{"compound": "Mg2TaPt3", "space_group": "No. 123", "method": "PBEsol", "V/N [A^3/atom]": 16}
{"compound": "HgZnSTe", "space_group": "No. 186", "system": "arsenic atom occupying a tellurium lattice site (As(Te)), 1 of 8 replaced", "method": "AM05", "remark": "doubtful: it includes the strain energy of another functional's geometry", "ΔE_sub [eV]": 1.1}
{"compound": "FeAl6", "space_group": "No. 63", "system": "sodium atom occupying an aluminum lattice site (Na(Al)) (site 2 of 3), 1 of 24 replaced", "method": "MS-B86bl", "mean density of states in a window of roughly ±0.4 eV centred on EF [states/eV per atom]": 0.291}
{"compound": "Ga2AlB2P5", "space_group": "No. 8", "system": "germanium atom occupying a gallium lattice site (Ge(Ga)) (site 2 of 2), 1 of 10 replaced", "method": "r2SCAN", "ΔE_sub [eV]": 1.8}
{"compound": "La2GaN3", "space_group": "No. 15", "system": "(001) facet, 17.8 Å thick layer", "method": "MS-B86bl", "electron affinity [eV]": 2.3}
{"compound": "silver aluminate", "space_group": "No. 122", "system": "neutral native silver interstitial (Ag(i)), 32-atom supercell", "lab value": "undoped AgAlO2 (β, cristobalite type): band gap = 2.95 eV", "method": "r2SCAN", "computed largest energy gap near the Fermi level [eV]": 0.744, "computed energy of the lowest unoccupied state relative to the highest occupied state [eV]": 0.000}
{"compound": "PdCu5Zn6", "space_group": "No. 65", "method": "r2SCAN", "V/N [A^3/atom]": 13}
{"compound": "PbB2Se4", "space_group": "No. 97", "system": "antimony atom occupying a selenium lattice site (Sb(Se)), 1 of 16 replaced", "method": "r2SCAN", "ΔE_sub [eV]": 2.4}
{"compound": "U2PN2", "space_group": "No. 139", "lab value": "U2PN2 (P-3m1): ordered moment = 1.7 μB (for U, 4 K, neutron diffraction)", "method": "HSE06", "mean density of states in a window of roughly ±0.4 eV centred on EF [states/eV per atom]": 0.457, "DOS spin polarization near EF [%]": 93.96, "maximum site-projected spin moment [μB]": 1.171}
{"compound": "CsKNaUCl6", "space_group": "F-43m", "method": "PBEsol", "remark": "doubtful: the cell and its end members may not have kept one structure", "mixing energy relative to Cs2NaUCl6 and K2NaUCl6 in the Fm-3m structure [meV per atom]": 0.420}
{"compound": "In6TeS3Se2", "space_group": "No. 156", "system": "oxygen atom occupying a sulfur lattice site (O(S)) (site 2 of 3), 1 of 9 replaced", "method": "r2SCAN+rVV10", "ΔE_sub [eV]": -0.6}
{"compound": "LaYNiCu", "space_group": "No. 38", "system": "neutral nickel on the copper site (Ni(Cu)), 24-atom simulation cell, with respect to the elemental phases", "method": "LDA", "remark": "doubtful: it includes the strain energy of another functional's geometry", "E_f [eV]": -0.2}
{"compound": "RbLiCdTe2", "space_group": "No. 119", "method": "LDA", "electron effective mass m* [m_0]": 0.15}
{"compound": "Co2Ag2Cu", "space_group": "R3m", "method": "r2SCAN", "unit cell dimension a [Å]": 2.672, "c-axis lattice parameter [Å]": 33.55, "density ρ [g/cm3]": 9.538, "average distance from each atom to its closest neighbor [Å]": 2.611, "minimum nearest-neighbour distance [Å]": 2.519}
{"compound": "Mg4SnSiO8", "space_group": "No. 156", "system": "neutral lithium interstitial (Li(i)), 42-atom simulation cell, with respect to the elemental phases", "method": "MACE-MPA-0+D3(BJ) (machine-learned potential)", "E_f [eV]": -2.0}
{"compound": "Hf2Pt2InSb", "space_group": "No. 122", "method": "PET-OMat-S (machine-learned potential)", "V/N [A^3/atom]": 22}
{"compound": "AgBi2F8", "space_group": "No. 12", "method": "SevenNet-0 (machine-learned potential)", "formation energy per atom [eV/atom]": -2.0}
{"compound": "alpha-lead(II) oxide", "lab value": "band gap = 1.9 eV (tetragonal alpha-PbO, optical measurement)", "method": "LC-ωPBE", "computed largest energy gap near the Fermi level [eV]": 6.120, "computed energy of the lowest unoccupied state relative to the highest occupied state [eV]": 6.120}
{"compound": "Nb4ZnSi", "space_group": "P4/mcc", "system": "neutral Zn-on-Si antisite, 24-atom cell", "method": "SOGGA", "mean density of states in a window of roughly ±0.4 eV centred on EF [states/eV per atom]": 0.711}
{"compound": "HfNbSeSTe2", "space_group": "No. 1", "method": "HSE06+D3(BJ)", "remark": "doubtful: it includes the strain energy of another functional's geometry", "mixing energy relative to HfNbSe2Te2 and HfNbS2Te2 in the Cm structure [meV per atom]": 2.241}
{"compound": "Pb2CdSeTe2", "space_group": "Imm2", "system": "(010) surface, 9.3 Å film", "method": "LDA", "remark": "doubtful: it includes the strain energy of another functional's geometry", "surface energy [J/m2]": 0.3}
{"compound": "CdO", "space_group": "Fm-3m", "system": "S substituting for O, 1 in 16", "method": "AM05", "mean density of states in a window of roughly ±0.4 eV centred on EF [states/eV per atom]": 0.215}
{"compound": "LaNiCuSi2", "space_group": "No. 129", "system": "(100) facet, 6.1 Å thick layer", "method": "PET-OMat-S (machine-learned potential)", "surface energy [J/m2]": 1.3}
{"compound": "MgYAuAg", "system": "(110) film, thickness of about 7 Å, with substitution of the outermost Ag by Cu", "method": "LDA", "mean density of states in a window of roughly ±0.2 eV centred on EF [states/eV per atom]": 0.549}